tetragonal Ta$_{5}$Se$_{2}$ (tantalum selenide) (I4/mmm) by rev-vdW-DF2 -> volume per atom 19 Å³/atom
cubic ScZr$_{3}$O (scandium zirconium oxide) (Pm$\bar{3}$m) by MS-PBEl -> volume per atom 19 Å³/atom
Cs2ThCl6 (Fm-3m) by DFT (PBEsol) -> volume per atom 34 Å³/atom; vs experiment: Cs2ThCl6 (P-3m1): volume = 33.68 Å³/atom (diffraction)
triclinic ZrSe$_{2}$I$_{2}$ (P$\bar{1}$) by HSE06+D3 -> volume per atom 33 Å³/atom
La6Ga2BC (Cm) by SevenNet-0 (machine-learned potential) -> volume per atom 28 Å³/atom
Hf4SnSe9Te (Cm) by r2SCAN+D3(BJ) -> volume per atom 26 Å³/atom
rhombohedral IrNiSi$_{4}$ (iridium nickel silicide) (R$\bar{3}$m) by DFT (PBEsol) -> volume per atom 14 Å³/atom
tetragonal intermetallic Zr$_{5}$RhZn$_{4}$ (P4/mmm) by PET-OMat-S (machine-learned potential) -> volume per atom 18 Å³/atom
rhombohedral KLaS$_{2}$ (potassium lanthanum sulfide) (R$\bar{3}$m) by DFT (r2SCAN) -> volume per atom 29 Å³/atom; vs experiment: volume = 28.79 Å³/atom (300 K, diffraction)
triclinic intermetallic FeCo$_{4}$Ni$_{7}$ (P$\bar{1}$) by MEAM (force field) -> volume per atom 11 Å³/atom
tetragonal intermetallic YTi$_{2}$Ir$_{2}$ (I4/mmm) by r2SCAN+SOC -> volume per atom 19 Å³/atom
orthorhombic intermetallic Cu$_{4}$Pt$_{4}$Au (Imm2) by DFT (PBEsol) -> volume per atom 14 Å³/atom
orthorhombic Sc$_{2}$BiSbO$_{8}$ (Immm) by DFT-LDA -> volume per atom 12 Å³/atom
triclinic Al₂Cu₂S₂SeTe (P1) by DFT (r2SCAN) -> volume per atom 21 Å³/atom
orthorhombic ordered Zr$_{2}$Se$_{0.25}$S$_{0.75}$ (Imm2) by DFT (PBEsol) -> volume per atom 20 Å³/atom
orthorhombic CrGe$_{2}$ (chromium germanide) (Pnma) by PET-OMat-S (machine-learned potential) -> volume per atom 15 Å³/atom